Computed values

## rock-salt AgCl, P = 1 GPa
r²SCAN results
lattice constant a: 5.507 Å
density: 5.699 g/cm³
mean distance to the nearest neighbour: 2.754 Å
shortest distance from Ag to its first shell of neighbours: 2.754 Å
longest distance from Ag to its first shell of neighbours: 2.754 Å
change in volume: -1.829 %
measured: AgCl (Fm-3m) at ambient pressure: density = 5.56 g/cm³ (single crystal, 293 K); AgCl (chlorargyrite, rock salt, Fm-3m) at ambient pressure: a = 5.549 Å (299 K, X-ray diffraction)

## NbZr3O8 (space group P-4m2)
GGA-PBEsol results
density: 6.286 g/cm³
mean distance to the nearest neighbour: 2.067 Å
lattice constant a: 3.573 Å
lattice constant c: 10.23 Å
mean distance from the Nb site to its 4 nearest neighbours: 2.044 Å

## CsF₆RbSn (space group P3m1), ε_biax = +1% in the (10-10) plane
GGA-PBEsol results
lattice constant c: 4.958 Å
density: 4.558 g/cm³
mean distance to the nearest neighbour: 2.218 Å
shortest distance from Sn to its first shell of neighbours: 1.990 Å
longest distance from Sn to its first shell of neighbours: 1.995 Å
strain normal to the (10-10) plane: -0.796 %

## NbO₄Ti (space group Pca2₁)
MACE-MPA-0 (machine-learned potential) results
shear modulus (Hill average): 52.53 GPa
Young's modulus (Hill average): 142.5 GPa
Poisson's ratio (Hill average): 0.356
longitudinal speed of sound in a polycrystal: 7.033 km/s
transverse speed of sound in a polycrystal: 3.325 km/s
elastic Debye temperature: 487.6 K

## Mn4O5 (space group Cmcm)
MACE-MPA-0 (machine-learned potential) results
remark: not the ground state
volume: 11.1 Å³ per atom

## BaSn₅ (space group P6/mmm)
MACE-MPA-0 (machine-learned potential) results
volume: 30.3 Å³ per atom

## Si₃TiVZr (space group Amm2)
GGA-PBE results
density of states within about 0.2 eV of the Fermi level: 0.475 states/eV per atom

## CuKNa₄Sb₂ (space group R-3m)
PBEsol+SOC results
theoretical band gap: 0.45 eV

## perovskite-type RbNbO3 (space group Amm2)
GGA-PBEsol results
density: 5.595 g/cm³
mean distance to the nearest neighbour: 2.081 Å
lattice constant a: 3.984 Å
lattice constant b: 5.794 Å
lattice constant c: 5.821 Å
mean distance from the Rb site to its 12 nearest neighbours: 2.877 Å
measured: a = 3.994, b = 5.822, c = 5.865 Å (orthorhombic perovskite, single crystal, 293 K, single-crystal XRD, on the paper's own axes)

## Si₅Ta₃ (space group P4/mmm)
PET-OMAD-S (machine-learned potential) results
lowest optical phonon at the zone centre (negative if imaginary): 52.06 cm⁻¹

## CdI2-type HfS₂, ε_biax = -3% in the (0001) plane
LDA results
volume: 19.6 Å³ per atom

## Bi₃Eu (space group P4/mmm), ε_biax = -0.75% in the (001) plane
AM05+U results
density of states within about 0.4 eV of the Fermi level: 0.524 states/eV per atom
largest spin moment on one atom: 6.766 μB